- ordered Sn₀.₅Si₀.₅C (space group P6₃mc): DFT (r2SCAN) bulk modulus 174 GPa
- K₄CdAs₂ (space group R3̄m): PET-MAD-S 1.6 (machine-learned potential) bulk modulus 16 GPa
- NbTi₃Ge₄ (space group Pmmm): PET-OMAD-S (machine-learned potential) bulk modulus 125 GPa
- Ga3P2Sb (space group P3m1): DFT (PBEsol) bulk modulus 69 GPa
- HfMoCP (space group P3m1): PET-OMAD-S (machine-learned potential) bulk modulus 212 GPa
- wurtzite GaP: DFT (LDA) bulk modulus 90 GPa; vs lab value: GaP (F-43m): bulk modulus = 88.7 GPa
- Y₂Sc₃AlN₆ (space group C2/m): PET-OMAD-S+D3(BJ) (machine-learned potential) bulk modulus 197 GPa
- Hf₃TiAl₂C₂ (space group P6̄m2): PET-MAD-S 1.6 (machine-learned potential) bulk modulus 133 GPa
- In₃Sn (space group Cm): MACE-MPA-0 (machine-learned potential) (remark: doubtful: it relaxed to a cell whose proportions differ from the given one's by over 8%) bulk modulus 31 GPa
- Pb₂ZrTiO₆ (space group P4/mmm): SevenNet-0 (machine-learned potential) bulk modulus 164 GPa; vs lab value: PbZr0.5Ti0.5O3 (alloy): bulk modulus = 76 GPa (ceramic, sample possibly porous)
- Pt₂AgCu₅ (space group Cmmm): EAM (force field) bulk modulus 132 GPa
- ordered Sb₁.₅As₃.₅Ga₂ (space group R3m): PET-MAD-S 1.6 (machine-learned potential) (remark: doubtful: the cells may differ in a second way, such as a distortion that only some of them made, so their differences needn't come from the stated change) bulk modulus 49 GPa
- ordered Hf₀.₅Ti₀.₅C (space group P4/mmm): PET-MAD-S 1.6 (machine-learned potential) bulk modulus 222 GPa
- RbAgF₃ (space group Pm3̄m), starting from the Pm-3m structure: SevenNet-0 (machine-learned potential) bulk modulus 42 GPa
- HfZr4N5 (space group R-3m): PET-OMat-S (machine-learned potential) bulk modulus 239 GPa
- rock-salt VN (space group Fm-3m): GFN1-xTB (tight binding) bulk modulus 160 GPa; vs lab value: VN (B1, Fm-3m): bulk modulus = 268 GPa (film on MgO substrate, may not reflect bulk value)
- Pd2AgCu (space group Fm-3m): PET-OMat-S (machine-learned potential) bulk modulus 132 GPa
- zinc-blende CuCl (space group F4̄3m): SevenNet-0 (machine-learned potential) bulk modulus 61 GPa; vs lab value: bulk modulus = 39.8 GPa (from measured elastic constants)
- zinc-blende GaN: PBE+D3 bulk modulus 177 GPa; vs lab value: GaN (hexagonal, P63mc): bulk modulus = 188 GPa
- CoPtNi2 (space group R-3m): EAM (force field) bulk modulus 183 GPa
- wurtzite MgTe (space group P63mc): SevenNet-0+D3(BJ) (machine-learned potential) bulk modulus 35 GPa
- Ge-I: GFN1-xTB (tight binding) bulk modulus 69 GPa; vs lab value: bulk modulus = 75 GPa (diamond, single crystal, adiabatic)
- Al3NSb2 (space group I-4m2): SevenNet-l3i5 (machine-learned potential) (remark: doubtful: it relaxed to a cell whose proportions differ from the given one's by over 8%) bulk modulus 65 GPa
- Zn₂Sc₂S₅ (space group P3̄m1): PBE+D3(BJ) bulk modulus 56 GPa